DFT results

- CuF2O3W (space group No. 11): CAM-B3LYP net magnetic moment μ 0.14 μB per atom
- O6V2W (space group No. 136), -1.5% [100] uniaxial strain: r2SCAN net magnetic moment μ 0.44 μB per atom
- AlGaNp (space group No. 191), (0001) in-plane biaxial strain of +1.2%: PBEsol net magnetic moment μ 1.20 μB per atom
- Co2FeSn (space group No. 123), (001) in-plane biaxial strain of -0.8%: LDA net magnetic moment μ 1.25 μB per atom [experiment: Co2FeSn (Fm-3m): saturation moment per atom = 1.295 μB (film, 5 K, magnetometry)]